Simulation summary

Within r²SCAN, Au1 La2 Pt1 (R3m, rhombohedral) is found to have an average volume per atom of 28.8 Å³ per atom.
HfSiC2 (Cm) was studied in r2SCAN-L, where its calculated lowest direct bandgap equals 1.085 eV.
A15 trimolybdenum silicide (Pm-3n, cubic) was studied in TM, where its calculated energy gap equals 0.00 eV. Experiment gives it a band gap of 0 eV (a metal, no gap).
Bi2 Cd1 N8 P2 Zn3 (P1, triclinic) (same cell size and shape as Zn3CdIn2P2N8) was studied in PBEsol (remark: without LO-TO splitting), where its highest Γ-point phonon frequency equals 948 cm⁻¹.
TaNi2Si2 (I4/mmm) was studied in PBEsol, where its lowest ω_opt(Γ) (< 0 if imaginary) equals 136.3 cm⁻¹, its basal-plane resistivity due to electron-phonon scattering at 300 K equals 30.16 μΩ cm, its 300 K lattice-scattering resistivity along c equals 20.76 μΩ cm, its λ equals 0.350 and its conduction-electron mean free path at 300 K equals 5.609 nm.
SrZrCu2Zn2 (P-3m1) was studied in r²SCAN, where its average volume per atom equals 19.8 Å³ per atom.
Zr2TiHfN4 (P3m1) was studied in HSE06, where its DOS within ~0.2 eV of E_F equals 0.246 states/eV per atom.
2H-indium arsenide (under uniaxial strain of +1% in the [11-20] direction) was studied in HSE06, where its calculated lowest direct bandgap equals 0.389 eV, its elastic strain energy equals 0.704 meV/atom and its applied uniaxial stress (σ > 0 for tension) equals 0.794 GPa. Measurements on InAs (wurtzite, P63mc) find a band gap of 0.48 eV (nanostructure, 10 K, polarized photocurrent spectroscopy).
Co2 La1 N2 Sr1 (P-4m2, tetragonal) (same cell size and shape as SrLaRh2N2) was studied in HSE06, where its calculated energy gap equals 0.00 eV.
Y3Ag4InSe8 (C2/m) was studied in HSE06, where its calculated lowest direct bandgap equals 1.363 eV.
Au1 Ge1 Sc1 (F-43m, cubic) was studied in PBEsol, where its lattice thermal conductivity at 300 K, averaged over x, y and z equals 14.87 W/(m K) and its mean phonon thermal conductivity κ_ph at 300 K, excluding phonon-isotope scattering equals 14.97 W/(m K).
Within MACE-MPA-0 (machine-learned potential), Cr3MoRu2 (R-3m) is found to have an enthalpy of formation of 0.16 eV/atom.
Within GAM, Fe1 Mn2 Ti3 (P4/mmm, tetragonal) (remark: doubtful) is found to have a lowest ω_opt(Γ) (< 0 if imaginary) of 112.7 cm⁻¹.
S2 Se2 Sn1 V1 (P-3m1, trigonal) was studied in rVV10, where its ρ_calc equals 4.828 g/cm3, its average nearest-neighbor distance ⟨d_NN⟩ equals 2.578 Å, its unit-cell edge length a equals 3.619 Å, its length of lattice vector c equals 11.88 Å and its average nearest-neighbor distance at the 6-coordinate V site equals 2.564 Å.
MgGa2Se4 (P-42m) was studied in SOGGA (remark: without LO-TO splitting), where its highest Γ-point phonon frequency equals 303 cm⁻¹.
Ca2 S5 Se1 Sn4 (Cmmm, orthorhombic) was studied in PET-OMat-S (machine-learned potential), where its highest Γ-point phonon frequency of the simulation cell equals 208.1 cm⁻¹.